Calculated properties

KBe2F5 (C2) was studied in r2SCAN+rVV10, where its bulk modulus equals 26 GPa.

Within r2SCAN, the Hf-Zr-Re-Tc compound HfZrRe2Tc2 (R3m) is found to have a bulk modulus of 251 GPa.

Na12O5Cl2 (I4/mmm) was studied in r2SCAN+rVV10, where its bulk modulus equals 31 GPa.

Within r2SCAN, Li3Tc3Ir4Ag2 (P-6m2) is found to have a bulk modulus of 140 GPa.

Within r2SCAN, rubidium lead bromide (RbPb2Br5) (I4/mcm) is found to have a bulk modulus of 16 GPa.

Pt5Ga3 (Cmmm) was studied in r2SCAN, where its bulk modulus equals 212 GPa.

TmCo2ScO6 (Pmn21) was studied in PBE, where its bulk modulus equals 208 GPa.

TiVBN (Cmcm) was studied in r2SCAN, where its bulk modulus equals 288 GPa.

K2Mn2(SO4)3 (P2_12_12_1) was studied in r2SCAN+U, where its bulk modulus equals 46 GPa.

Within r2SCAN+U, iron scandium oxide (FeScO3) (P6_3/mmc) is found to have a bulk modulus of 193 GPa.

Within r2SCAN, VMo2C2 (Pnma) is found to have a bulk modulus of 285 GPa.

Tm3Lu3AuBi2 (P-62m) was studied in r2SCAN, where its bulk modulus equals 67 GPa.

Within r2SCAN+rVV10, gallium monoxide (P6_3/mmc) is found to have a bulk modulus of 67 GPa.

Gd2CCl (R-3m) was studied in r2SCAN, where its bulk modulus equals 73 GPa.

Within r2SCAN+rVV10, thallium metaphosphate (P-42_1c) is found to have a bulk modulus of 34 GPa.

Within r2SCAN, the Nb-W-Mo compound NbW8Mo (R3m) is found to have a bulk modulus of 299 GPa.

Within r2SCAN, the Sc-In compound ScIn (P4/mmm) is found to have a bulk modulus of 72 GPa.

Within r2SCAN, Hf4AsTe3 (P-6m2) is found to have a bulk modulus of 112 GPa.

Within r2SCAN+rVV10, KPdO2(NO3) (P3) is found to have a bulk modulus of 36 GPa.

sodium aluminum silicide (NaAlSi) (P4/nmm) was studied in r2SCAN+rVV10, where its bulk modulus equals 46 GPa.

Within PBE, perovskite samarium nickelate (Pnma) is found to have a bulk modulus of 169 GPa. As measured, SmNiO3 (Pnma) has a bulk modulus of 167 GPa (powder, synchrotron XRD in a diamond anvil cell).

hafnium platinum oxide (Hf6Pt2O) (I4/mmm) was studied in r2SCAN, where its bulk modulus equals 153 GPa.

Within r2SCAN, LiPdPtZn (F-43m) is found to have a bulk modulus of 143 GPa.

cadmium zinc vanadium oxide (CdZnV2O6) (P-1) was studied in r2SCAN, where its bulk modulus equals 92 GPa.